DFT results

MgZn2Se3 (magnesium zinc selenide) (space group P3m1, trigonal), neutral Zn-on-Mg antisite (ZnMg), 24-atom cell, from the pure elements / r2SCAN / defect formation enthalpy ΔHf: 1.20 eV
clinopyroxene MgGeO3 (space group C2/c), (001) surface, 5.1 Å film / HSEsol (remark: doubtful: the cells may differ in a second way, such as a distortion that only some of them made, so their differences needn't come from the stated change) / calculated bandgap energy: 4.35 eV [experiment: bulk MgGeO3 (Pbca): optical gap = 5.68 eV (polycrystal, 295 K, diffuse reflectance)]
Li4Nb3Mn3Te2O16 (space group Cm, monoclinic) / r2SCAN (remark: not the ground state) / maximum site-projected spin moment: 4.103 μ_B
antifluorite diberyllium boride(111) surface, 15.8 Å film / PBE / average nearest-neighbor distance: 1.955 Å / film thickness t from the outermost nuclear positions: 13.98 Å / minimum nearest-neighbour distance: 1.920 Å